DFT results

We ran BSE on r2SCAN on SrP6N12H4 [Fmm2, orthorhombic] and found that its nitrogen K-edge XANES linear dichroic signal is 2.56 Mb and its BSE core-exciton binding energy of the first N K-edge peak is 0.1 eV. Experiment gives Zn2SiO4 (willemite, R-3) a band gap of 5.4 eV. We ran PBE0 on zinc silicate phase II and found that its PBE0 band gap is 5.46 eV. When the hafnium copper silicide Hf4CuSi4 [C2/m, monoclinic] is calculated with r2SCAN, the atomic volume is 16.3 Å^3/atom. We ran r2SCAN on the (001) surface of Ba2Nb2O7 [P-1] and found that its γ_surf is 0.41 J/m2. We ran r2SCAN, without spin-orbit coupling, over all directions on K2NiF4-type ZrBa2O4 and found that its effective mass of electrons is 0.57 m₀. When güggenite (MgCu2O3) is calculated with r2SCAN+U, the total magnetic moment per atom is 0.00 μB/atom. We ran r2SCAN on Cs2SiAs2 [Ibam] and found that its bulk modulus B is 18 GPa. When K2NiF4-type calcium orthogermanate [I4/mmm, tetragonal] is calculated with r2SCAN0, the ΔEf is -2.73 eV atom⁻¹. When silver ditungstate [P-1, triclinic] is calculated with HSE06, the total magnetic moment per atom is 0.00 μB/atom. When Y4Al2O9 [P21/c] is calculated with r2SCAN, the κ-weighted median phonon MFP (r2SCAN, BTE, 300 K) is 28.8 nm and the four-phonon scattering rate of heat-carrying phonons normalized to their total rate at 300 K (Boltzmann equation, r2SCAN functional) is 19.9 %. We ran r2SCAN on the (101) facet of chalcopyrite SnBeP2 and found that its γ_surf is 0.97 J/m2. We ran r2SCAN on BaPd2Sb2 [P4/nmm] and found that its D_calc is 8.03 g cm⁻³, its energy relative to competing phases is -32 meV atom⁻¹, its atomization energy per atom is 3.93 eV atom⁻¹ and its Fermi-level density of states is 0.51 per eV per atom. When intermetallic CaHfNi2 [Fm-3m, cubic] is calculated with r2SCAN, the total magnetic moment per atom is 0.00 μB/atom. When the barium tungsten oxide Ba3W2O9 [C2/c, monoclinic] (gap: HSE06, wavelength: 589, thickness: 500) is calculated with r2SCAN with independent particles and HSE06's gap, the difference in optical absorption threshold between polarizations is 0.36 eV, the abs. coeff. (589 nm) is 0.00 per μm, the photovoltaic efficiency limit for an absorber thickness of 500 nm is 0.0 %, the independent-particle electronic dielectric constant is 4.44 and the Vd is 29.2. When intermetallic Sc5Zr5Ga6 [Amm2, orthorhombic] is calculated with r2SCAN, the highest Γ-point phonon frequency without LO–TO splitting is 300 1/cm, the wavenumber of the softest optical phonon is 33 1/cm and the root mean square phonon frequency ω_rms is 170 1/cm. When Hf3SnO8 (alloy, Pbcn) is measured, the linear thermal expansion coefficient is 4 10⁻⁶/K (303 to 1073 K, approximate mean over 30 to 800 degC). When the hafnium tin oxide Hf3SnO8 [P1, triclinic] is calculated with r2SCAN, quasi-harmonic to first order, the thermal expansion coefficient along the c axis at 300 K calculated with r2SCAN is 10.5 ppm/K. When the yttrium nickel sulfide Y4NiS3 [P2/c, monoclinic] is calculated with r2SCAN, the total magnetic moment per atom is 0.00 μB/atom. When the (011) facet of intermetallic CaAuSn [Imm2, orthorhombic] is calculated with r2SCAN, the γ_surf is 0.69 J/m2. When the (112) facet of intermetallic BaAu4Al4 [I4/m, tetragonal] is calculated with r2SCAN, the WF is 3.72 eV. We ran r2SCAN on the (103) facet of strontium manganese antimonide SrMnSb2 [P4/nmm, tetragonal] and found that its γ_surf is 0.61 J/m2. We ran r2SCAN on the (11-23) facet of lithium lutetium oxide Li3LuO3 [R-3, rhombohedral] and found that its γ_surf is 0.82 J/m2. When CdAg2SiTe2Se2 [C2, monoclinic] is calculated with r2SCAN+rVV10, the atomic volume is 27.9 Å^3/atom. We ran the Boltzmann equation for a metal (on r2SCAN's electron-phonon coupling, with PBEsol's spin-orbit correction) on HfNb2C2 [Immm] and found that its r2SCAN electron mean free path at 300 K, including any spin-orbit correction is 10.3 nm, its phonon contribution to the electrical resistivity at 300 K at the r2SCAN level, with any spin-orbit coupling (SOC) correction included is 18.21 uOhm cm, its r2SCAN resistivity of a square wire of width 8 nm at 300 K, including any spin-orbit correction is 21.2 uOhm cm, its electron Drude lifetime τD at T = 300 K from r2SCAN, with spin–orbit correction if any is 16.4 fs, its electrical resistivity anisotropy ratio (max/min) is 4.45 and its phonon-limited resistivity along the most conductive direction at 300 K is 12.03 uOhm cm. When Y5AlTe4 [I4/m] is calculated with r2SCAN+rVV10, from the optical spectrum, the intraband plasma frequency is 3.45 eV.